Computed values

* 1T-TiSe2 (P-3m1), sheet, 1 layer: SevenNet-0 (machine-learned potential) (remark: doubtful: it includes the strain energy of another functional's geometry) ΔH$_{f}$ -1.1 eV atom⁻¹
* In3GaSe3S (P3m1): PBE+D3(BJ) lattice constant a 3.922 Å, unit-cell parameter c 16.55 Å
* Al$_{6}$As$_{4}$BiSb (C222): DFT-PBEsol density 4.351 g/cm³, average distance from each atom to its closest neighbor 2.513 Å, lattice constant a 5.863 Å, b lattice parameter 17.59 Å, unit-cell parameter c 5.864 Å, Bi–neighbour distance averaged over the 4 closest atoms 2.673 Å
* AsCdIZn (R3m), (11$\bar{2}$0) surface, thickness t = 4.4 Å: PET-MAD-S 1.6 (machine-learned potential) surface energy 0.2 J m-2
* AuLiS (Fddd), $\mathrm{S_{Au}}^{0}$, supercell of 24 atoms: DFT-PBEsol computed largest E$_{g}$ near the Fermi energy 1.510 eV, computed occupied-unoccupied gap 0.000 eV
* WMoTe3Se, sheet: DFT-PBEsol average distance from each atom to its closest neighbor 2.613 Å, vertical height h between the lowest and highest atoms 3.685 Å, lattice constant a 3.435 Å, b lattice parameter 5.934 Å, Se–neighbour distance averaged over the 3 closest atoms 2.529 Å, Te–neighbour distance averaged over the 3 closest atoms 2.703 Å
* GeO$_{6}$Si$_{2}$ (C222): PBE+D3(BJ) (remark: doubtful: it includes the strain energy of another functional's geometry) ΔH$_{mix}$ relative to SiO$_{2}$ (P6222) and GeO$_{2}$ (P6222) 4.032 meV/atom
* PRuSc (P$\bar{6}$2m), $\mathrm{Vac_{Sc}}^{0}$, 27-atom cell, μ$_{i}$ = μ$_{i}$(pure element): DFT (LDA) (remark: doubtful: it includes the strain energy of another functional's geometry) ΔE$_{f}$ 4.1 eV
* Al$_{3}$InN$_{4}$ (P3m1), $\mathrm{Vac_{N}}^{0}$ (site 1 of 4), 32-atom cell, μ$_{i}$ = μ$_{i}$(pure element): MACE-MPA-0 (machine-learned potential) ΔE$_{f}$ 5.2 eV
* CuNbO$_{3}$ (R$\bar{3}$c), (11$\bar{2}$0) surface, thickness t = 10.3 Å: rev-vdW-DF2 electron affinity 4.9 eV
* HfO$_{4}$Zr (P2$_{1}$), (001) surface, thickness t = 15.9 Å: DFT-PBE (remark: doubtful: the cells may differ in a second way, such as a distortion that only some of them made, so their differences needn't come from the stated change) average distance from each atom to its closest neighbor 2.030 Å, slab thickness between the outermost nuclei 15.67 Å
* MgS$_{4}$Zn$_{3}$ (Pm): DFT (LDA) computed largest E$_{g}$ near the Fermi energy 2.460 eV, computed occupied-unoccupied gap 2.460 eV [experiment: Zn0.75Mg0.25S (alloy, P63mc): band gap 3.95 eV (film, 300 K, optical transmission)]